First-principles data

inverse spinel cadmium orthostannate [Imma] by DFT (PBE) => formation energy -1.32 eV/atom
MnBiGaTe4, sheet, on the lattice of MnBiInTe4 by DFT (PBE) => net magnetic moment 0.66 μB/atom
Mo (molybdenum) by DFT (PBE) => lattice constant a 3.163 Å, density 10.07 g/cm³, mean distance to the nearest neighbour 2.739 Å, shortest distance from Mo to its first shell of neighbours 2.739 Å, longest distance from Mo to its first shell of neighbours 2.739 Å; vs observed: a = 3.147 Å (powder, 298 K, X-ray diffraction), density 10.2 g/cm³ (bcc, 298 K)
PtCuOSe [R3m], -1.5% isotropic strain within the (10-10) plane by DFT (PBEsol) => lattice constant c 20.61 Å, density 10.50 g/cm³, mean distance to the nearest neighbour 2.066 Å, shortest distance from Cu to its first shell of neighbours 1.985 Å, longest distance from Cu to its first shell of neighbours 1.986 Å, strain normal to the (10-10) plane 3.034 %
ordered Ta0.5Nb0.5N [Pm] by PET-OMAD-S (machine-learned potential) => volume 10.7 Å³/atom
Bi3SbS6 [R3m] by PBE+D3(BJ) => density 6.254 g/cm³, mean distance to the nearest neighbour 2.757 Å, lattice constant a 3.979 Å, lattice constant c 54.66 Å, mean distance from the S site to its first shell of neighbours 2.829 Å
AgAl [R-3m], -1.2% biaxial strain in the (0001) plane by EAM (force field) (remark: doubtful: it relaxed to a cell whose proportions differ from the given one's by over 8%) => energy relative to the unstrained cell 2.784 meV/atom, mean in-plane stress, positive in tension -2.300 GPa
MgAl2H8 (magnesium tetrahydroaluminate), free-standing 2D crystal, strained +0.5% along both in-plane axes by DFT (PBEsol) => mean electron effective mass 0.39 m_e
rock-salt RbBr [Fm-3m] by PBE+SOC => mean electron effective mass 0.39 m_e
Cu2InGaTe4 [I-4] by PBE0 => computed band gap 1.77 eV; vs observed: Cu2InGaTe4 (alloy, I-42d): band gap 1.27 eV (film, optical absorption)
ordered NiGe0.25Si0.75 [R3] by PET-OMat-S (machine-learned potential) (remark: without LO-TO splitting) => highest zone-center phonon frequency 358 cm-1
Hg4GaVO8 [F222], applied [001]–[010] shear of +1.8% by PBE+D3(BJ) => mean distance to the nearest neighbour 1.888 Å, shortest distance from O to its first shell of neighbours 1.724 Å, longest distance from O to its first shell of neighbours 2.076 Å
ordered Co2Si0.25Ge0.75 [P-6m2], under 7.5 GPa pressure by PET-OMAD-S (machine-learned potential) => volume 10.5 Å³/atom
PI3 (phosphorus(III) iodide) [R-3], under 8 GPa pressure by GLLB-SC => mean electron effective mass 0.29 m_e
thiospinel iron thiochromite, under 8 GPa pressure by DFT (PBE) => volume 15.9 Å³/atom; vs observed: FeCr2S4 (Fd-3m) at ambient pressure: volume 17.85 Å³/atom (diffraction)
Ru2IrCo [P3m1], -1% isotropic strain within the (0001) plane by DFT (PBE) => volume 13.2 Å³/atom
ordered In0.5Al0.5N [P3m1] by SevenNet-l3i5 (machine-learned potential) => formation energy -0.57 eV/atom
SrLaFe2O5 [Pmc21] by PBE+U => net magnetic moment 0.11 μB/atom
Hg2Cd2O3S [P4/mmm] by MACE-MPA-0 (machine-learned potential) => formation energy -0.53 eV/atom
FeNiSi2O6 [R-3], +2% isotropic strain within the (0001) plane by DFT (PBE) => strain normal to the (0001) plane -1.791 %
FeCo2NiB2 [Fmm2], -3% biaxial strain in the (100) plane, other dimensions held by WC => density of states within about 0.2 eV of the Fermi level 0.921 states/eV per atom, spin polarisation near the Fermi level -46.52 %, largest spin moment on one atom 1.780 μB
beta-elemental tin, under 2 GPa pressure by PBEsol+D3(BJ) => density of states within about 0.2 eV of the Fermi level 0.448 states/eV per atom, mean Fermi velocity 13.24 10⁵ m/s
WO3 [Pm-3m], +2% uniaxial strain along [001] by DFT (PBEsol) (remark: without LO-TO splitting) => highest zone-center phonon frequency 579 cm-1
RbAu (rubidium auride) [Pm-3m] by DFT (PBEsol) => volume 32.9 Å³/atom; vs observed: volume 34.41 Å³/atom (293 K, diffraction)
Pb3HfSn2O9 [Cmmm] by DFT (PBE) => density 9.240 g/cm³, mean distance to the nearest neighbour 2.202 Å, lattice constant a 5.837 Å, lattice constant b 17.54 Å, lattice constant c 4.147 Å, mean distance from the Sn site to its 6 nearest neighbours 2.067 Å
In3AsSb2 [I4/mmm], -4.5% isotropic strain within the (001) plane by DFT-LDA (remark: doubtful: the k-mesh, or the interpolation on it, may be too coarse) => density of states within about 0.2 eV of the Fermi level 0.569 states/eV per atom
ordered Sn0.5Ge0.5O2 [Cmmm], +1.5% [100] uniaxial strain by DFT (PBEsol) => energy relative to the unstrained cell 2.355 meV/atom, uniaxial stress, positive in tension 4.963 GPa
Ni3PdSi4 [Pm], -1.2% uniaxial strain along [010] by DFT (PBEsol) => volume 12.5 Å³/atom
In6GaAlN8 [P3m1] by PET-OMat-S (machine-learned potential) => lowest optical phonon at the zone centre (negative if imaginary) 79.98 cm⁻¹
Cd4SiS6 [Cc] by AM05 => computed smallest direct gap 1.546 eV; vs observed: band gap 2.75 eV (monoclinic)
Na4SnO4 [P-1], -1% uniaxial strain along [001] by DFT (PBE) => lattice constant a 5.965 Å, lattice constant b 5.978 Å, lattice constant c 8.881 Å, density 3.267 g/cm³, mean distance to the nearest neighbour 2.152 Å, shortest distance from O to its first shell of neighbours 1.969 Å
rock-salt gallium(III) nitride [Fm-3m] by optB88-vdW => volume 9.9 Å³/atom; vs observed: GaN (P63mc): volume 11.52 Å³/atom (diffraction)